DFT results

We ran PBE+D3(BJ) on Ga4Se3S in P3m1 and found that its shear modulus (Hill average) is 19.98 GPa, its Young's modulus (Hill average) is 49.62 GPa, its elastic constant C11 is 96.34 GPa, its elastic constant C12 is 26.53 GPa and its elastic constant C13 is 11.35 GPa.
When Cu8Cs3Se6 in C2/m is calculated with vdW-DF-cx (remark: doubtful), the density of states within about 0.4 eV of the Fermi level is 0.238 states/eV per atom.
We ran MACE-MPA-0 (machine-learned potential) on Pt8GeSi7 in Cm and found that its volume is 15.4 Å³/atom.
We ran PBEsol on half-Heusler PtScSb and found that its Poisson's ratio (Hill average) is 0.297, its longitudinal speed of sound in a polycrystal is 4.609 km/s, its transverse speed of sound in a polycrystal is 2.476 km/s and its elastic Debye temperature is 298.7 K.
We ran PET-OMat-S (machine-learned potential) on TaHf2Y in Pmm2 and found that its volume is 23.0 Å³/atom.
When zirconia in C2/m is calculated with PBE0, the calculated smallest direct gap is 7.056 eV. In experiments on ZrO2 (monoclinic, P21/c), the smallest direct gap is 5.3 eV (electron energy loss spectroscopy).
When Hf3Si3N8 in R-3m is calculated with PBEsol, the density of states within about 0.4 eV of the Fermi level is 0.055 states/eV per atom.
When gamma-molybdenum monocarbide is calculated with LDA (VWN), the density of states within about 0.2 eV of the Fermi level is 0.218 states/eV per atom, the mean Fermi velocity is 5.508 10⁵ m/s, the Drude plasma energy (mean over directions) is 4.181 eV, the Drude plasma energy (in the basal plane) is 4.337 eV, the Drude plasma energy (along c) is 3.851 eV and the resistivity times mean free path, ρλ (mean over directions) is 16.46 10⁻¹⁶ Ω m².
We ran SevenNet-0 (machine-learned potential) on SnInZnNi in P3m1 and found that its formation energy is -0.17 eV/atom.
We ran r2SCAN on In5PS4Cl2 in Amm2 and found that its volume is 28.3 Å³/atom.
We ran MACE-MPA-0+D3(BJ) (machine-learned potential) on ZnCdMgS3 in P3m1 (remark: without LO-TO splitting) and found that its highest zone-center phonon frequency is 366 cm-1.
We ran HSE06 on cadmium ferrite in I41/amd (applied [110]–[001] shear of +4.5%) and found that its calculated smallest direct gap is 2.982 eV and its largest spin moment on one atom is 4.214 μB. Experiment gives CdFe2O4 (alloy, Fd-3m) a smallest direct gap of 2.1 eV (film, 130 nm, optical absorption).
We ran LDA on Ga4Cl7 in R-3m and found that its hole mass (harmonic mean over directions) is 2.411 m_e.
We ran PET-OMat-S (machine-learned potential) on bismuth scandate in P3m1 (lattice fixed to that of LuScO3) and found that its shear modulus (Hill average) is 41.20 GPa, its Young's modulus (Hill average) is 116.6 GPa, its elastic constant C11 is 282.4 GPa, its elastic constant C12 is 241.9 GPa, its elastic constant C13 is 197.9 GPa and its elastic constant C33 is 246.1 GPa.
When WTa3STe7 in Pm is calculated with r²SCAN+rVV10, the density is 8.891 g/cm³, the mean distance to the nearest neighbour is 2.721 Å, the lattice constant a is 6.470 Å, the lattice constant b is 3.487 Å, the lattice constant c is 13.68 Å and the β of the conventional cell is 91.35 °.
We ran r2SCAN on Ga5P2As3 in Imm2 and found that its hole mass (harmonic mean over directions) is 0.181 m_e.